First-principles data

Calculations on VCoGe (P63/mmc) (-0.8% biaxial strain in the (0001) plane) with AM05 (remark: doubtful: the average over energy may be far from the value at the Fermi level itself, and can even change the other way) yield an electronic DOS in a window of about ±0.2 eV centered on the Fermi energy of 1.048 states/eV per atom.
Calculations on TiRh$_{3}$ (Pm-3m) (+1.5% uniaxial strain along [001]) with DFT-r2SCAN yield an electronic DOS in a window of about ±0.2 eV centered on the Fermi energy of 0.864 states/eV per atom, a Fermi velocity averaged over the Fermi surface of 4.266 10⁵ m/s, a strain energy per atom of 2.487 meV per atom and a uniaxial normal stress (compression negative) of 3.821 GPa.
Experimentally, MnCN2 (R-3m) has a band gap of 3.4 eV (powder, 295 K, N K-edge X-ray emission and absorption). Calculations on MnCN$_{2}$ (P-6m2) with optPBE-vdW yield a calculated band-gap energy of 0.55 eV.
With PET-MAD-S 1.6 (machine-learned potential), we obtain for V$_{2}$Nb$_{2}$CN (P3m1) a C11 of 350.7 GPa, a C12 of 110.5 GPa, a C13 of 135.9 GPa, a C33 of 370.1 GPa and a C44 of 8.61 GPa.
With OFR2, we obtain for CaYIr$_{2}$Ga (Imm2) a ΔE$_{f}$ of -0.75 eV per atom.
Calculations on Fr$_{2}$AgSbBr$_{2}$Cl$_{4}$ (I4/mmm) with DFT-r2SCAN yield an average electron effective mass of 0.34 m₀.
With WC, we obtain for LiRh$_{2}$Ge (Fm-3m) (on the lattice of LiCu2Ge) an electronic DOS in a window of about ±0.2 eV centered on the Fermi energy of 0.254 states/eV per atom and a Fermi velocity averaged over the Fermi surface of 8.473 10⁵ m/s.
With DFT-r2SCAN, we obtain for ScZrZn$_{2}$ (Fm-3m) a mean atomic volume of 18.4 Å3/atom.
With DFT-r2SCAN, we obtain for ordered Sn$_{0.25}$Si$_{0.75}$O$_{2}$ (Pmmm) (on the lattice of GeSi3O8) a calculated smallest valence-to-conduction band gap at the same k-point of 5.213 eV.
Calculations on Ti4ZrN4 (I4/m) with DFT-r2SCAN yield an electronic DOS in a window of about ±0.2 eV centered on the Fermi energy of 0.476 states/eV per atom, a G$_{VRH}$ of 140.0 GPa, a Hill-averaged Young's modulus of 352.1 GPa, a C11 of 446.5 GPa, a C12 of 123.8 GPa and a C13 of 146.8 GPa.
Calculations on ordered Sn$_{0.5}$Ge$_{0.5}$Se$_{2}$ (P-42c) with PET-MAD-S 1.6 (machine-learned potential) yield a ΔE$_{f}$ of -0.34 eV per atom.
With DFT-HSE06, we obtain for YGa (Cmcm) a softest optical mode frequency at q = 0 (negative if unstable) of 97.92 1/cm.
Calculations on Cd2PtAg (P4/mmm) with DFT-PBEsol yield a softest optical mode frequency at q = 0 (negative if unstable) of -37.65 1/cm.
With DFT-r2SCAN, we obtain for SrZrPb$_{2}$O$_{7}$ (C2) a volumetric mass density of 7.598 g/cc, a mean nearest-neighbour distance of 2.133 Å, a lattice constant a of 7.509 Å, a length of lattice vector b of 7.589 Å, a lattice parameter c of 5.411 Å and a conventional-cell β of 91.44 °.
With DFT-r2SCAN, we obtain for K$_{2}$HfTeO$_{6}$ (Fm-3m) (+2.4% uniaxial strain along [001]) (remark: doubtful: two programs disagree under PBEsol) an ε$_{s}$ of 18.5.
With DFT-HSE06, we obtain for SnZnSe$_{2}$ (R3m) (on the lattice of SnZnS2) a calculated band-gap energy of 0.80 eV.
With r²SCAN+SOC, we obtain for γ-TiAl (P4/mmm) a (ρλ)_ab of 8.546 10⁻¹⁶ Ω m² and an out-of-plane (c-axis) ρλ product of 10.81 10⁻¹⁶ Ω m².
With DFT (LDA), we obtain for Al5P2As2Sb (R3m) a ΔE$_{f}$ of -0.41 eV per atom.
Calculations on Ta$_{8}$AlGaGe$_{2}$ (P422) (-2.4% biaxial strain in the (001) plane) with AM05 yield an electronic DOS in a window of about ±0.4 eV centered on the Fermi energy of 0.565 states/eV per atom.
With DFT-r2SCAN, we obtain for Zn$_{2}$Hg$_{2}$Se$_{3}$Te (P3m1) a mean atomic volume of 27.5 Å3/atom.
With DFT-HSE06, we obtain for Al$_{2}$BiSbTe$_{4}$ (P2/m) (at 1 GPa) (remark: without LO-TO splitting) a highest Γ-point phonon frequency of 258 1/cm.
Calculations on B$_{4}$AlP$_{3}$As$_{2}$ (R3m) with SCAN yield a calculated band-gap energy of 0.40 eV.
With vdW-DF2, we obtain for Cs$_{2}$K$_{2}$Cd$_{4}$AsP$_{3}$ (Cm) (remark: doubtful: it includes the strain energy of another functional's geometry) a mixing enthalpy with respect to P-3m1 CsKCd$_{2}$P$_{2}$ and P-3m1 CsKCd$_{2}$As$_{2}$ of 2.720 meV per atom.
Measurements on TaNi2 (I4/mmm) find a volume of 13.11 Å³/atom (diffraction). Calculations on TaNi2 (Cmmm) with MACE-MPA-0 (machine-learned potential) yield a mean atomic volume of 13.1 Å3/atom.
In the lab, TiCo2Sn (Fm-3m) shows an ordered moment of 1.03 μB (for Co, Moment per Co). With DFT-PBEsol, we obtain for Heusler TiCo$_{2}$Sn (Fm-3m) an electronic DOS in a window of about ±0.2 eV centered on the Fermi energy of 0.393 states/eV per atom, a Fermi velocity averaged over the Fermi surface of 2.755 10⁵ m/s, a spin polarization P close to the Fermi level of 38.02 % and a largest local magnetic moment (spin contribution) of 1.033 Bohr magnetons.
With HSE12, we obtain for CaMg2Pt3 (P4/mmm) an electronic DOS in a window of about ±0.2 eV centered on the Fermi energy of 0.226 states/eV per atom.
With DFT-r2SCAN, we obtain for HfZrNb$_{2}$Ge$_{2}$ (I4mm) an electronic DOS in a window of about ±0.2 eV centered on the Fermi energy of 0.453 states/eV per atom.
Calculations on Sc$_{3}$CuRh$_{2}$Ga$_{3}$ (P-62m) with PET-OMAD-S (machine-learned potential) yield a softest optical mode frequency at q = 0 (negative if unstable) of 89.97 1/cm.
With rVV10, we obtain for BiInSb$_{2}$Se$_{6}$ (Cm) (remark: without LO-TO splitting) a highest Γ-point phonon frequency of 189 1/cm.
With DFT-r2SCAN, we obtain for YVCu$_{2}$Te$_{4}$ (P2/m) a softest optical mode frequency at q = 0 (negative if unstable) of 37.25 1/cm.
With DFT-PBEsol, we obtain for Mn$_{2}$FeAl$_{3}$ (P4/mmm) (+6.75% shear strain between [001] and [110]) a softest optical mode frequency at q = 0 (negative if unstable) of 155.2 1/cm.
With r²SCAN+D3(BJ), we obtain for Na$_{2}$HOCl (P2$_{1}$/m) (remark: doubtful: it includes the strain energy of another functional's geometry) a ΔE$_{f}$ of -1.75 eV per atom.